Computed values

orthorhombic NiCoFe2 (Pmm2), +1.2% shear strain between [001] and [010] by DFT (PBEsol) -> average nearest-neighbor distance ⟨d_NN⟩ 2.463 Å, d_min(Ni–first shell) 2.464 Å, longest center-to-vertex distance in the Ni coordination polyhedron 2.503 Å
trigonal PdCo (P3m1), +1.2% uniaxial strain along [0001] by DFT (PBE) -> total magnetic moment per atom 1.09 μ_B/atom [measured: unstrained PdCo (phase not stated): saturation moment per atom 1.16 μB]
Si7C9 (Pmm2), at 2 GPa by r²SCAN+rVV10 -> a-axis lattice constant 6.117 Å, b 6.217 Å, lattice parameter c 5.325 Å, density 2.499 g/cm³, average nearest-neighbor distance ⟨d_NN⟩ 1.681 Å, d_min(C–first shell) 1.501 Å
layered CoLiO2 (R-3m) by DFT (PBEsol) -> C33 223.2 GPa, C44 59.99 GPa, ν (Hill average) 0.260, v_L (polycrystal) 7.354 km s⁻¹, isotropic aggregate V_S 4.188 km s⁻¹, Debye characteristic temperature from elastic data 695.9 K [measured: Poisson's ratio 0.24 (pulse-echo ultrasound), longitudinal speed of sound 6.961 km/s (polycrystal, 95% dense, ultrasonic pulse-echo), transverse speed of sound 4.09 km/s (roughly, at 95% of full density, by pulse-echo ultrasound, on a textured polycrystal)]
rhombohedral ordered Sn0.4Si0.6C (R3m), +1% biaxial strain in the (10-10) plane by MACE-MPA-0 (machine-learned potential) -> average volume per atom 13.0 Å³ per atom
orthorhombic Sn4S2SeTe (Pmm2) by DFT (PBE) (remark: doubtful: the gap is so narrow that the bands may be inverted) -> m_h* (harmonic average over directions) 0.130 m_0
tetragonal Co6WTa (P4/mmm), on the lattice of TaWRu6 by TPSS -> total magnetic moment per atom 0.34 μ_B/atom
PbI2, sheet by DFT (PBE) -> m_h* (harmonic average over directions) 1.148 m_0